DFT results

Calculations on Hf1 N6 Nb4 Ta1 (P3m1) with GGA-PBEsol yield a density of states within about 0.4 eV of the Fermi level of 0.244 states/eV per atom.
Calculations on Al4Sb3P (P-43m) (-3% biaxial strain in the (001) plane, other dimensions held) with PET-OMat-S+D3(BJ) (machine-learned potential) yield a lowest optical phonon at the zone centre (negative if imaginary) of 45.82 cm⁻¹.
With LDA, we obtain for K1 Li1 Nb1 O6 Ta1 (R3) (remark: doubtful) a hole mass (harmonic mean over directions) of 2.421 m_e.
With SevenNet-l3i5 (machine-learned potential), we obtain for PtCrO2 (C2/m) (+1.5% uniaxial strain along [001]) a volume of 12 Å³/atom.
Calculations on Hf1 O9 Sr3 Ti2 (P4/mmm) ((001) in-plane biaxial strain of +1.5%) with GGA-PBE yield a strain normal to the (001) plane of -0.757 %.
With GGA-PBE, we obtain for B8 Fe6 W7 (P2/m) a volume of 10 Å³/atom.
Calculations on K2MnF4 (I4/mmm) with LDA yield a magnetic moment of 0.7 μB/atom.
Calculations on Mo2 Nb1 W1 (C2/m) with revTPSS yield a density of states within about 0.2 eV of the Fermi level of 0.439 states/eV per atom and a mean Fermi velocity of 7.522 10⁵ m/s.
Calculations on Al1 Bi1 O3 (I4/mcm) with r²SCAN yield a volume of 11 Å³/atom.
Calculations on CsCl-type ScAg with PET-OMAD-S (machine-learned potential) yield a volume of 19 Å³/atom. Measurements on it find a volume of 19.86 Å³/atom (diffraction).
With GGA-PBEsol, we obtain for Mg1 O4 Sr1 V1 (I4mm) a density of states within about 0.2 eV of the Fermi level of 0.336 states/eV per atom, a spin polarisation near the Fermi level of 83.76 % and a largest spin moment on one atom of 0.759 μB.
Calculations on K2NiF4-type Sr₂MnO₄ with vdW-DF yield a magnetic moment of 0.0 μB/atom.
Calculations on Al1 La2 O6 Sc1 (R3̄) ((0001) in-plane biaxial strain of +1%) with GGA-PBEsol (remark: doubtful) yield an electron effective mass of 2.25 m_e.
With Stillinger-Weber (force field), we obtain for Cd3HgZnSe5 (Cm) a lowest optical phonon at the zone centre (negative if imaginary) of 52.93 cm⁻¹.
With GGA-PBE, we obtain for Al1 Ba1 H1 Si1 (P3m1) ((0001) in-plane biaxial strain of +1%) (remark: doubtful) a mean electronic relative permittivity of 14.51 and a long-wavelength refractive index (mean over directions) of 3.809.
With GGA-PBE, we obtain for titanium monosilicide (TiSi) (Cmmm) ([001] axis strained uniaxially by +0.5%) a lattice constant a of 3.636 Å, a lattice constant b of 4.208 Å, a lattice constant c of 3.820 Å, a density of 4.316 g/cm³, a mean distance to the nearest neighbour of 2.637 Å and a shortest distance from Si to its first shell of neighbours of 2.637 Å. Measurements on unstrained TiSi (Pnma) find a density of 4.21 g/cm³ (X-ray).